Calculated properties

According to r2SCAN+rVV10, Zr3Tc2In in P4/mmm, tetragonal has a calculated density of 8.50 g/cc, a ΔE vs. competing phases of -14 meV per atom, a cohesive energy E_c of 6.11 eV atom⁻¹ and a total DOS at the Fermi energy of 0.56 per eV per atom.
According to r2SCAN+rVV10, In15MoSe16S8 in Cm has a volume of 32.3 Å^3/atom.
At the r2SCAN meta-GGA level, ordered MnCoGe0.25Si0.75 in Pm, monoclinic shows a crystal elongation from the Wulff construction of 1.106, a flatness of the crystal's equilibrium form of 1.07, a surface energy weighted by Wulff facet area fractions of 1.92 J/m², a formation energy of a 5-nanometer particle of -0.214 eV atom⁻¹ and an equilibrium crystal shape (ECS) sphericity Ψ of 0.95.
At the r2SCAN meta-GGA level, Hf7NbN8 in Fm-3m, cubic shows a rigidity modulus of 163 GPa and a Young modulus of 411 GPa.
At the r2SCAN+rVV10, against HSE06's band edges level, a Ru atom occupying a Se lattice site (Ru_{Se}) in δ-GaSe shows an acceptor level above the VBM of 0.60 eV and a distance of the deepest charge transition level from the closer band edge of 0.65 eV.
At the r2SCAN meta-GGA level, Ca16ScAl23O52 in I-4, tetragonal shows a calculated density of 2.60 g/cc, a ΔE vs. competing phases of 50 meV per atom and a cohesive energy E_c of 6.19 eV atom⁻¹.
At the r2SCAN meta-GGA level, Ti4C3N in Pm-3m, cubic shows a volume of 9.9 Å^3/atom.
According to r2SCAN meta-GGA, Zr5Te4 in I4/m, tetragonal has a volume of 25.4 Å^3/atom. When Zr5Te4 (I4/m) is measured, the volume is 24.74 Å³/atom (293 K, diffraction).
According to r2SCAN meta-GGA, the (100) surface of Ni2PtSi4 in C2/m (no spin) has a γ_surf of 1.58 J/m².
According to r2SCAN+D4, the (0001) surface of Bi2GeTe4 in R-3m, rhombohedral has an ionization potential (IP) of 5.37 eV.
At the G0W0 with spin-orbit coupling level, BaTi2O5 in C2, monoclinic shows a theoretical band gap of 4.10 eV. When BaTi2O5 (C2) is measured, the optical gap is 3.4 eV (roughly, at an unstated temperature, from the optical absorption edge, on a single crystal).
At the r2SCAN+D4 level, HfZrS6 in Pm shows a volume of 20.9 Å^3/atom.
At the r2SCAN meta-GGA level, Zr3TaN4 in R-3m, rhombohedral shows a volume of 11.7 Å^3/atom.
According to r2SCAN meta-GGA, Sc2Tc3Fe in P6_3/mmc, hexagonal has an incompressibility of 173 GPa.
At the r2SCAN+U level, Ca16Cr15NbO48 in P-1 (remark: the magnetic order is undecided) shows a maximum atomic magnetic moment μ_max of 2.18 Bohr magnetons, a magnetisation μ_0M of 0.10 T and an energy change from FM to the most stable non-FM ordering of -8 meV per magnetic atom.
According to r2SCAN, for its lowest face, Ba2WO5 in Pnma, orthorhombic has an E_surf of 0.48 J/m² and a surface IP of 3.92 eV.
At the r2SCAN meta-GGA level, the (11-23) surface of Hf3N in R-3c, rhombohedral (remark: on (11−23), next to Hf) shows a r2SCAN dissociative adsorption energy of H2O (adjacent fragments) of -3.50 eV.
At the r2SCAN meta-GGA level, Ag at infinite dilution in Cr3Si4 in I4/mmm, tetragonal shows an enthalpy of solution of Ag substituting for Si of 2.94 eV, a solution energy of Ag on the Si site at saturation of 2.94 eV and a volume change per Ag atom substituting for Si of 6.3 Å3.
At the r2SCAN meta-GGA level, a dilute Mo solute in AlHf4N3 in P63/mmc shows a Mo solution enthalpy of 1.16 eV, a Mo solution enthalpy at saturation of 1.35 eV and a misfit volume of Mo of 0.7 Å3.
According to scattering in proportion to the density of states in r2SCAN with spin-orbit coupling, In2TeSe4 in I4/m, tetragonal (temperature: 300, doping: 20) has a thermopower at 300 K for electron doping of 10²⁰ cm⁻³ in the DOS scattering model of -43 μV K⁻¹ and a Seebeck coefficient α at 300 K for 10²⁰ cm⁻³ hole doping with relaxation time τ ∝ 1/DOS of 321 μV K⁻¹.
At the r2SCAN meta-GGA level, VNi5Cu2 in I4/mmm, tetragonal shows a ΔH_f of -0.09 eV atom⁻¹.
According to HSE06 hybrid DFT, SbS in Pbcn has a theoretical band gap of 1.10 eV.
At the band alignment in G0W0 (on r2SCAN's bands) level, the (0001) surface of Tl2HfBr6 in R-3, rhombohedral shows an IP (G0W0) of 8.27 eV and an electron affinity χ of the lowest-energy surface from G_0W_0 of 3.17 eV.
According to r2SCAN+rVV10, the (0001) surface of alpha-Sb2Te3 has an ionization potential (semilocal DFT) of 4.65 eV and a χ (semilocal DFT) of 4.35 eV.
At the DFT (PBEsol) level, the (201) surface of Hf4NiGa in P4/mcc, tetragonal (no spin) shows an electron work function of 3.87 eV.
At the HSE06+D3 level, ordered Hg0.5Cd0.5O in C2/m, monoclinic shows a volume of 15.1 Å^3/atom. As measured, Hg0.5Cd0.5O (C2/m) has a volume of 15.04 Å³/atom (diffraction).
At the r2SCAN meta-GGA level, the (001) surface of Ba2GaGeP in P2_1/m, monoclinic shows a γ_surf of 0.33 J/m².
At the the study of a defect (r2SCAN+rVV10, against HSE06's band edges) level, Ag on In's site in AgHg2InS4 in Cm shows a defect formation energy at mid-gap under the most favorable growth conditions of 0.96 eV.
According to the study of a defect (r2SCAN+rVV10, against HSE06's band edges), interstitial Li (Li_{i}) in ordered In0.75Ga0.25Sb in P-43m, cubic has a defect formation energy at mid-gap under the most favorable growth conditions of 0.09 eV and an interstitial formation energy at mid-gap (elemental reference) of -0.76 eV.
At the r2SCAN+rVV10 level, the (0001) surface of 1T-TiSe2 shows a γ_surf of 0.18 J/m².
According to r2SCAN+rVV10, Cd4ZnS5 in R3m has a ΔH_f of -0.80 eV atom⁻¹.
At the r2SCAN meta-GGA level, the (01-11) surface of Fe2Co3Ge in P-3m1, trigonal shows an electron work function of 3.99 eV.